Compound & Space group & Functional & Result & measured \\
\hline
Zr6MnTe2 & P-62m, no. 189 & revPBE & electronic density of states near the Fermi level (within about 0.4 eV) 0.823 states/eV per atom; spin polarization around the Fermi energy -9.08 %; maximum local spin moment 1.716 μB & - \\
cubic zinc telluride & - & GGA-PBEsol & VRH shear modulus G 24.16 GPa; VRH-averaged elastic modulus E 62.68 GPa; elastic constant C11 72.45 GPa; elastic constant C12 40.99 GPa; elastic constant C44 32.22 GPa; νH 0.297 & shear modulus 23.5 GPa, Young's modulus 61.3 GPa (bulk sample, nanoindentation), C11 71.3 GPa (300 K), C12 40.78 GPa (cubic, single crystal, 298 K, constant E), C44 31.2 GPa (300 K), Poisson's ratio 0.3 (isotropic average of measured elastic constants) \\